Simulation summary

Task: estimate the PET-MAD-S 1.6 (machine-learned potential) result for Cd2Hg4STe5 in P3m1 (remark: without LO-TO splitting).
Answer: highest zone-center phonon 255 cm-1

Q: What does r2SCAN meta-GGA give for Hg2Zn4S5Se in R3m ((0001)-plane biaxial strain: +2%) (remark: without LO-TO splitting)?
A: The highest zone-center phonon is 330 cm-1.

Task: estimate the DFT (PBEsol) result for Zr3GeO8 in I-42m (remark: without LO-TO splitting).
Answer: highest zone-center phonon 736 cm-1

Task: estimate the r2SCAN meta-GGA result for Be2C3 in Pnnm (+3.6% uniaxial strain along [010], other dimensions held) (remark: without LO-TO splitting).
Answer: highest zone-center phonon 1847 cm-1

Q: What does WC give for Zn2Ge in Fm-3m (remark: without LO-TO splitting)?
A: The highest zone-center phonon is 168 cm-1.

Q: What does DFT (PBEsol) give for Mg6Se2TeS3 in P1 (remark: without LO-TO splitting)?
A: The highest zone-center phonon is 340 cm-1.

Q: What does DFT (PBEsol) give for SnGe7Si4 in P1 (remark: without LO-TO splitting)?
A: The highest zone-center phonon is 460 cm-1.

In the lab, unstrained TaS2 (2H, P63/mmc) shows a highest zone-centre phonon of 400 cm⁻¹ (Raman spectroscopy).
Q: What does optB88-vdW give for 1T-tantalum(IV) sulfide (ε_[11-20] = +1.2%, uniaxial) (remark: without LO-TO splitting)?
A: The highest zone-center phonon is 365 cm-1.

Task: estimate the HSE06 hybrid DFT result for dicobalt nitride in Pnnm (+1.8% [010]/[100] shear strain) (remark: without LO-TO splitting).
Answer: highest zone-center phonon 659 cm-1

Measurements on unstrained PbS (Fm-3m) find a highest zone-centre phonon of 65 cm⁻¹ (at 300 K).
Task: estimate the r2SCAN meta-GGA result for galena (PbS) in Fm-3m (-0.5% uniaxial strain along [110]) (remark: without LO-TO splitting).
Answer: highest zone-center phonon 49 cm-1

Task: estimate the DFT (PBEsol) result for YLu3Zr2P6 in Amm2 (remark: without LO-TO splitting).
Answer: highest zone-center phonon 351 cm-1

Q: What does EAM (force field) give for Ag8CuNi in Cmmm (+3% biaxial strain in the (001) plane, other dimensions held) (remark: without LO-TO splitting)?
A: The highest zone-center phonon is 176 cm-1.

Q: What does DFT (PBEsol) give for SnSi11 in P-4m2 (remark: without LO-TO splitting)?
A: The highest zone-center phonon is 494 cm-1.

Q: What does PET-OMat-S (machine-learned potential) give for Sr2CuAl in R3m (using the Sr2PtAl cell parameters) (remark: without LO-TO splitting)?
A: The highest zone-center phonon is 248 cm-1.

Task: estimate the r2SCAN meta-GGA result for ordered Cd0.5Hg0.5Te in P-4m2 (remark: without LO-TO splitting).
Answer: highest zone-center phonon 142 cm-1

Q: What does r2SCAN meta-GGA give for ScSb2S4Br in C2/m (remark: without LO-TO splitting)?
A: The highest zone-center phonon is 311 cm-1.

Q: What does DFT-LDA give for RbSrCO3F in P-6m2 (remark: without LO-TO splitting)?
A: The highest zone-center phonon is 1461 cm-1.

Q: What does HSE06 hybrid DFT give for ZrPt7 in Fm-3m (remark: without LO-TO splitting)?
A: The highest zone-center phonon is 188 cm-1.

Task: estimate the DFT (PBEsol) result for Gd2BiO2 in I4/mmm (-2% biaxial strain in the (001) plane) (remark: without LO-TO splitting).
Answer: highest zone-center phonon 531 cm-1

As measured, unstrained WSe2 (P63/mmc) has a highest zone-centre phonon of 310 cm⁻¹ (resonant Raman scattering).
Task: estimate the PET-OMat-S+D3(BJ) (machine-learned potential) result for 2H-tungsten diselenide ((0001)-plane biaxial strain: +2.25%) (remark: without LO-TO splitting).
Answer: highest zone-center phonon 299 cm-1

Task: estimate the DFT (PBEsol) result for Ti2Mo3WC3 in P3m1 (remark: without LO-TO splitting).
Answer: highest zone-center phonon 679 cm-1

Task: estimate the PET-MAD-S 1.6 (machine-learned potential) result for CuPt4Al5 in P4/m (remark: doubtful: it relaxed to a cell whose proportions differ from the given one's by over 8%; without LO-TO splitting).
Answer: highest zone-center phonon 353 cm-1

Task: estimate the MACE-MPA-0 (machine-learned potential) result for Sr2PtAl in R3m (+1% uniaxial strain along [11-20]) (remark: without LO-TO splitting).
Answer: highest zone-center phonon 270 cm-1

Task: estimate the DFT (PBEsol) result for Cs3AgTe in P63/m (-0.5% uniaxial strain along [0001]) (remark: without LO-TO splitting).
Answer: highest zone-center phonon 162 cm-1

Task: estimate the DFT-LDA result for Zr2Sn in I4/mcm (remark: without LO-TO splitting).
Answer: highest zone-center phonon 259 cm-1

Task: estimate the CHGNet 0.3.0 (machine-learned potential) result for Na3MnH6 in R-3 (-2.4% biaxial strain in the (11-20) plane) (remark: without LO-TO splitting).
Answer: highest zone-center phonon 2032 cm-1

Task: estimate the MACE-MPA-0 (machine-learned potential) result for L12 trinickel silicide (+4.5% [110]/[001] shear strain) (remark: without LO-TO splitting).
Answer: highest zone-center phonon 311 cm-1

Q: What does DFT (PBEsol) give for brownmillerite Sr2In2O5 (ε_[001] = -1%, uniaxial) (remark: without LO-TO splitting)?
A: The highest zone-center phonon is 673 cm-1.

Q: What does SevenNet-0 (machine-learned potential) give for CdAlSiN3 in P2_1 (remark: without LO-TO splitting)?
A: The highest zone-center phonon is 851 cm-1.

Task: estimate the PET-MAD-S 1.6 (machine-learned potential) result for LuAlWO6 in P312 (remark: without LO-TO splitting).
Answer: highest zone-center phonon 806 cm-1

Task: estimate the MACE-MPA-0 (machine-learned potential) result for HfRuCuSi2 in I-4m2 ((001)-plane biaxial strain: +0.75%) (remark: without LO-TO splitting).
Answer: highest zone-center phonon 467 cm-1

Task: estimate the optB86b-vdW result for beta-lead monoxide in Pbcm (remark: without LO-TO splitting).
Answer: highest zone-center phonon 410 cm-1